With PBE+D3, we obtain for Li<sub>3</sub>Pb intermetallic (space group Fm-3m) a bulk modulus K of 28 GPa. Calculations on NbNiAl<sub>2</sub> intermetallic (space group I-4m2) with MACE-MPA-0 (machine-learned potential) yield a bulk modulus K of 148 GPa. With Stillinger-Weber (force field), we obtain for Cd<sub>6</sub>S<sub>3</sub>SeTe<sub>2</sub> (space group P3m1) a bulk modulus K of 51 GPa. With DFT (PBEsol), we obtain for Ac2ZnGe (space group Fm-3m) a bulk modulus K of 52 GPa. Calculations on Al3PAsSb (space group P3m1) with PET-OMat-S (machine-learned potential) yield a bulk modulus K of 62 GPa. With DFT (PBEsol), we obtain for niobium(III) nitride (space group Fm-3m) a bulk modulus K of 335 GPa. In the lab, it shows a bulk modulus of 319 GPa (on a polycrystal). Calculations on AlSb (space group F-43m) with PBE+D3(BJ) yield a bulk modulus K of 53 GPa. Experimentally, it has a bulk modulus of 58.2 GPa (zincblende). Calculations on CuAu-I ordered In<sub>0.5</sub>Ga<sub>0.5</sub>As with PET-OMAD-S (machine-learned potential) yield a bulk modulus K of 58 GPa. Calculations on rock-salt zirconium monosulfide (space group Fm-3m) with DFT (PBE) yield a bulk modulus K of 136 GPa. With DFT (PBEsol), we obtain for fcc metallic rhodium a bulk modulus K of 286 GPa. In experiments on it, the bulk modulus is 270.4 GPa (300 K). With DFT (PBEsol), we obtain for SnGe<sub>2</sub>SiO<sub>8</sub> (space group Cmm2) a bulk modulus K of 232 GPa. With PET-OMat-S (machine-learned potential), we obtain for NiPt<sub>3</sub>Ge<sub>2</sub>Si<sub>2</sub> (space group Pm) a bulk modulus K of 148 GPa. Calculations on Al3PAs2 (space group I-4m2) (on the lattice of Ga3PAs2) with GFN1-xTB (tight binding) yield a bulk modulus K of 41 GPa. With SevenNet-l3i5 (machine-learned potential), we obtain for CSi<sub>2</sub>O<sub>6</sub> (space group C2) a bulk modulus K of 72 GPa. With PET-OMat-S (machine-learned potential), we obtain for Au3Mg (space group Pm-3m) a bulk modulus K of 111 GPa. Calculations on FeCoS2 (space group R-3m) with PET-OMat-S (machine-learned potential) yield a bulk modulus K of 77 GPa.